Q: What does r²SCAN give for Co2PtSi6 (space group P-3m1) (on the lattice of Co2NiSi6)?
A: The density of electronic states g(E) within roughly 0.2 eV on either side of the Fermi level is 0.204 states/eV per atom.

Task: estimate the PET-OMat-S (machine-learned potential) result for In2Ga2AlN5 (space group No. 160).
Answer: E_f -0.4 eV atom⁻¹

Task: estimate the MACE-MPA-0+D3(BJ) (machine-learned potential) result for CuAuClI (space group Pmm2).
Answer: V/N 26 Å³ per atom

Q: What does HSE06@PBE give for NaOH (space group Pbcm) (+1.5% biaxial strain in the (010) plane, other dimensions held)?
A: The computed minimum direct band gap is 5.075 eV.

Task: estimate the GGA-PBE result for CaPd5 (space group No. 191) (under +1.5% shear between [11-20] and [0001]).
Answer: density of electronic states g(E) within roughly 0.2 eV on either side of the Fermi level 0.849 states/eV per atom

Q: What does GGA-PBE give for cubic perovskite SrNbO3 (at a pressure of 5 GPa) (remark: doubtful)?
A: The wavenumber of the lowest-lying optical phonon at the Brillouin zone centre (negative if imaginary) is 97.77 1/cm.

Task: estimate the r2SCAN+D3(BJ) result for SbGaSe2Te (space group C2/m) (+3% biaxial strain in the (100) plane).
Answer: longest Se–X distance (X = first-shell neighbor) 2.848 Å and out-of-plane strain normal to (100) -3.296 %

Q: What does WC give for Fe2CoNiB2 (space group No. 42) (+2.25% isotropic strain within the (001) plane)?
A: The density of electronic states g(E) within roughly 0.2 eV on either side of the Fermi level is 1.046 states/eV per atom, the spin polarisation in the vicinity of the Fermi level is -34.62 % and the largest local magnetic moment (spin contribution) is 1.567 μB.

Task: estimate the r²SCAN result for zinc blende gallium(III) antimonide (space group No. 216) (+3% strain applied along the [111] axis).
Answer: computed minimum direct band gap 0.146 eV
In the lab, unstrained GaSb (sphalerite, F-43m) shows a band gap of 0.7 eV.

Q: What does HSE06@PBE give for Ge2SbAlSe5 (space group No. 156) (+0.8% isotropic strain within the (0001) plane)?
A: The computed Eg is 0.7 eV.

Q: What does HSE06@PBE give for matlockite-type bismuth(III) oxyiodide (+1.6% isotropic strain within the (001) plane)?
A: The computed minimum direct band gap is 2.298 eV.
Measurements on unstrained BiOI (P4/nmm) find a smallest direct gap of 1.94 eV (298 K, optical absorption).

Q: What does r2SCAN+rVV10 give for scandium orthotantalate (space group No. 36)?
A: The computed minimum direct band gap is 3.872 eV.

Task: estimate the PET-OMAD-S (machine-learned potential) result for Ti2Cd (space group No. 139).
Answer: E_f -0.1 eV atom⁻¹

Task: estimate the LDA result for Zn3SSe2 (space group P3m1) (+1% uniaxial strain along [1-100], other dimensions held).
Answer: reciprocal of the direction-averaged inverse hole effective mass 0.244 mₑ, E(ε) − E(0) 0.827 meV per atom and uniaxial stress (+ tensile, − compressive) 1.262 GPa

Q: What does GGA-PBEsol give for W3Mo2C5 (space group No. 8)?
A: The minimum first-shell distance around Mo is 2.188 Å and the longest Mo–X distance (X = first-shell neighbor) is 2.194 Å.

Q: What does GGA-PBE give for Ti4Si3Ge (space group No. 65)?
A: The V/N is 15 Å³ per atom.

Q: What does GGA-PBEsol give for Fe2Ni2O (space group No. 65)?
A: The mass density is 7.694 g/cm3, the mean NN distance is 1.967 Å, the lattice parameter a is 6.176 Å, the unit-cell edge length c is 2.598 Å and the average nearest-neighbor distance at the 6-coordinate O site is 2.003 Å.

Task: estimate the GGA-PBE result for CsCl-type ruthenium monoaluminide.
Answer: mass density 7.848 g/cm3, mean NN distance 2.601 Å, lattice parameter a 3.004 Å and average nearest-neighbor distance at the 8-coordinate Ru site 2.601 Å
In the lab, it shows a density of 7.87 g/cm³ (CsCl type (B2), theoretical density) and a = 2.992 Å (quoted from Fleischer et al.).

Task: estimate the SevenNet-0 (machine-learned potential) result for LaLuAl2O6 (space group No. 121) (at a pressure of 3 GPa).
Answer: wavenumber of the lowest-lying optical phonon at the Brillouin zone centre (negative if imaginary) -135.2 1/cm

Q: What does PET-OMat-S+D3(BJ) (machine-learned potential) give for In5Sb2As3 (space group No. 5) (remark: without LO-TO splitting)?
A: The maximum zone-center phonon frequency (no LO-TO splitting) is 214 1/cm.

Q: What does PET-OMAD-S (machine-learned potential) give for Ti7NbN8 (space group No. 12) (-2% strain applied along the [100] axis)?
A: The V/N is 9 Å³ per atom.

Task: estimate the HSE06@PBE result for InGa3Se4 (space group No. 8) (+0.75% strain applied along the [100] axis).
Answer: computed minimum direct band gap 1.282 eV

Task: estimate the r²SCAN result for LuIn3 (space group No. 221) (at the lattice parameters of LaIn3).
Answer: wavenumber of the lowest-lying optical phonon at the Brillouin zone centre (negative if imaginary) 66.57 1/cm

Task: estimate the LDA result for NiCu (space group No. 65).
Answer: average Fermi velocity 3.290 10⁵ m/s